Simulation summary

SnGeSi [Imm2] (+3% strain applied along the [100] axis) was studied in PET-OMAD-S (machine-learned potential), where its atomic volume equals 26 Å^3/atom.
HgZnO2 [P3m1] (at 10 GPa) was studied in revPBE, where its atomic volume equals 14 Å^3/atom.
T′-La2PdO4 [I4/mmm] (at 6 GPa) was studied in PET-OMat-S (machine-learned potential), where its atomic volume equals 14 Å^3/atom. In the lab, La2PdO4 (I4/mmm) at ambient pressure shows a volume of 14.82 Å³/atom (diffraction).
Mg₅S₄Se [R3m] was studied in GGA-PBEsol, where its atomic volume equals 23 Å^3/atom.
Within GGA-PBEsol, the iridium palladium nickel silicide IrPdNi₂Si₄ [Pm] (under biaxial strain of -1% in the (010) plane) is found to have an atomic volume of 13 Å^3/atom.
TaMoS₃Se [P3m1] (-2% strain applied along the [11̄00] axis) was studied in rev-vdW-DF2, where its atomic volume equals 19 Å^3/atom.
Within MACE-MPA-0 (machine-learned potential), PbZn₂PSb [P4mm] (at 2 gigapascals) is found to have an atomic volume of 25 Å^3/atom.
Within PET-OMAD-S+D3(BJ) (machine-learned potential), Ga₂TeSe [P3̄m1] (under biaxial strain of +1.2% in the (0001) plane) is found to have an atomic volume of 26 Å^3/atom.
Within PBE+U, YCr2SbO6 [C2/c] is found to have an atomic volume of 13 Å^3/atom.
ZrMoS4 [Cm] was studied in PBE+D3(BJ), where its atomic volume equals 19 Å^3/atom.
the barium palladium phosphide BaPd₂P₂ [P4/mmm] was studied in r²SCAN, where its atomic volume equals 21 Å^3/atom.
phosphorus triiodide [R3̄] (-1% strain applied along the [11̄00] axis) was studied in MACE-MPA-0+D3(BJ) (machine-learned potential) (remark: doubtful: it relaxed to a cell whose proportions differ from the given one's by over 8%), where its atomic volume equals 33 Å^3/atom.